Simulation summary

formula; symmetry; case; theory; remark; result; measured
Ge2Si3Sn; P3m1, no. 156; B on the Si site (next to 3 Si and 1 Sn), 1 in every 12 substituted; DFT-PBEsol; -; D(E) averaged from about 0.4 eV below to about 0.4 eV above E_F 0.098 states/eV per atom; -
Co3CrSi4; R3, no. 146; neutral Si vacancy (next to 6 Co, 1 Cr and 6 Si), supercell size: 32 atoms; DFT-r2SCAN; -; "D(E) averaged from about 0.4 eV below to about 0.4 eV above E_F 0.465 states/eV per atom; spin polarization near the Fermi level -33.01 %; largest local magnetic moment (spin contribution) 2.249 Bohr magnetons"; -
AlCuMoNi; Pmmm, no. 47; -; revPBE; -; D(E) averaged from about 0.4 eV below to about 0.4 eV above E_F 0.961 states/eV per atom; -
ordered PtPdTe3.5S0.5; Pm, no. 6; middle pair; DFT-PBE; -; "D(E) averaged from about 0.4 eV below to about 0.4 eV above E_F 0.460 states/eV per atom; pair interaction energy (negative = attractive) 0.016 eV"; -
face-centered cubic Au; -; substitutional Co, 1 in every 27 substituted; DFT-PBE; -; "D(E) averaged from about 0.4 eV below to about 0.4 eV above E_F 0.459 states/eV per atom; spin polarization near the Fermi level -25.55 %; total spin magnetic moment of the cell 2.198 Bohr magnetons; largest local magnetic moment (spin contribution) 2.050 Bohr magnetons"; -
PdS2; Pbca, no. 61; Au on the Pd site, 25% Au-doped; PBE+D3(BJ); -; D(E) averaged from about 0.4 eV below to about 0.4 eV above E_F 0.378 states/eV per atom; -
CaIr3O8Sr; R3m, no. 160; neutral Ca antisite on the Ir site, supercell size: 26 atoms; DFT-PBEsol; -; D(E) averaged from about 0.4 eV below to about 0.4 eV above E_F 0.540 states/eV per atom; -
hexagonal B2Re; P6_3/mmc, no. 194; W on the Re site, 1 in every 8 substituted; DFT-PBEsol; -; D(E) averaged from about 0.4 eV below to about 0.4 eV above E_F 0.238 states/eV per atom; -
Ir5Sn7; I4mm, no. 107; -; rSCAN; doubtful; D(E) averaged from about 0.4 eV below to about 0.4 eV above E_F 0.312 states/eV per atom; -
NbS4Se4W3; P3m1, no. 156; P on the Se site (site 2 of 4), 25% P-doped; GFN1-xTB (tight binding); doubtful: the average over energy may be far from the value at the Fermi level itself, and can even change the other way; D(E) averaged from about 0.4 eV below to about 0.4 eV above E_F 0.419 states/eV per atom; -
Sn2GeSi11C2; Cm; -; optB88-vdW; -; D(E) averaged from about 0.4 eV below to about 0.4 eV above E_F 0.192 states/eV per atom; -
IrMn3; P6_3/mmc, no. 194; Mo on the Mn site, 8.33% Mo-doped; DFT-PBE; doubtful; "D(E) averaged from about 0.4 eV below to about 0.4 eV above E_F 1.145 states/eV per atom; spin polarization near the Fermi level -1.53 %; largest local magnetic moment (spin contribution) 1.142 Bohr magnetons"; -
As3Mg2Sn2; R3m, no. 160; neutral Mg antisite on the Sn site (6-fold site), supercell size: 28 atoms; DFT-PBE; -; D(E) averaged from about 0.4 eV below to about 0.4 eV above E_F 0.344 states/eV per atom; -
NiPd2PtSi4; P4mm, no. 99; -2.4% biaxial strain in the (001) plane; PBE+SOC; -; D(E) averaged from about 0.4 eV below to about 0.4 eV above E_F 0.256 states/eV per atom; -
IrO5W; Amm2, no. 38; Ta on the W site, 1 in every 4 substituted; DFT-r2SCAN; -; D(E) averaged from about 0.4 eV below to about 0.4 eV above E_F 0.240 states/eV per atom; -
SnSi7; P3m1; As substituting for Sn, 1 in 4; DFT-PBEsol; -; D(E) averaged from about 0.4 eV below to about 0.4 eV above E_F 0.139 states/eV per atom; -
CrTa3Te8; -; 2D form; DFT-r2SCAN; not the ground state; "D(E) averaged from about 0.4 eV below to about 0.4 eV above E_F 0.410 states/eV per atom; spin polarization near the Fermi level 12.38 %; largest local magnetic moment (spin contribution) 2.787 Bohr magnetons"; -
YTaSi2; Pmc21; Hf substituting for Ta, 25% Hf; DFT-r2SCAN; -; D(E) averaged from about 0.4 eV below to about 0.4 eV above E_F 0.332 states/eV per atom; -
TaW; Cmmm, no. 65; -; DFT-r2SCAN; -; D(E) averaged from about 0.4 eV below to about 0.4 eV above E_F 0.701 states/eV per atom; -
LuAl3; P63/mmc; Cd substituting for Al, 1 in 18; DFT-r2SCAN; -; D(E) averaged from about 0.4 eV below to about 0.4 eV above E_F 0.341 states/eV per atom; -
CrHf4N6Ti; Cmmm, no. 65; -; rSCAN; -; "D(E) averaged from about 0.4 eV below to about 0.4 eV above E_F 0.302 states/eV per atom; spin polarization near the Fermi level 7.37 %; largest local magnetic moment (spin contribution) 3.166 Bohr magnetons"; -
CaMnSi; P4/nmm; -; DFT (LDA); -; "D(E) averaged from about 0.4 eV below to about 0.4 eV above E_F 0.717 states/eV per atom; spin polarization near the Fermi level -22.96 %; largest local magnetic moment (spin contribution) 2.330 Bohr magnetons"; ordered moment 2.84 μB (powder, for Mn, neutron diffraction)
Co4NiSi10; C2/m, no. 12; -; DFT-PBE; -; D(E) averaged from about 0.4 eV below to about 0.4 eV above E_F 0.286 states/eV per atom; -
AuInSb2; R3m, no. 160; -; LAK; -; D(E) averaged from about 0.4 eV below to about 0.4 eV above E_F 0.623 states/eV per atom; -
InN2P2Y3; P4/mmm, no. 123; -; DFT (LDA); -; D(E) averaged from about 0.4 eV below to about 0.4 eV above E_F 0.194 states/eV per atom; -
CrHf2N3; Fmmm, no. 69; -; rSCAN; -; "D(E) averaged from about 0.4 eV below to about 0.4 eV above E_F 0.263 states/eV per atom; spin polarization near the Fermi level 14.84 %; largest local magnetic moment (spin contribution) 3.141 Bohr magnetons"; -
MoS2TaTe2; P-6m2, no. 187; -; DFT-PBE; -; D(E) averaged from about 0.4 eV below to about 0.4 eV above E_F 0.556 states/eV per atom; -
ordered Hf0.8Zr0.2C; R-3m, no. 166; -; DFT-PBEsol; -; D(E) averaged from about 0.4 eV below to about 0.4 eV above E_F 0.148 states/eV per atom; -
ordered TiSi0.75Ge0.25; P2/m, no. 10; neutral Ti vacancy (site 1 of 2), supercell size: 32 atoms; AM05; -; D(E) averaged from about 0.4 eV below to about 0.4 eV above E_F 0.626 states/eV per atom; -
Ba2O6SnTa; P4/mmm, no. 123; H on the O site (next to 2 Ta), 16.7% H-doped; DFT-r2SCAN; -; D(E) averaged from about 0.4 eV below to about 0.4 eV above E_F 0.174 states/eV per atom; -
CGe7; P3m1, no. 156; Ga on the Ge site (site 5 of 7), 14.3% Ga-doped; TPSS; -; D(E) averaged from about 0.4 eV below to about 0.4 eV above E_F 0.200 states/eV per atom; -
CdIrO3; Cmcm, no. 63; -; DFT (LDA); -; "D(E) averaged from about 0.4 eV below to about 0.4 eV above E_F 0.616 states/eV per atom; largest local magnetic moment (spin contribution) 0.000 Bohr magnetons"; -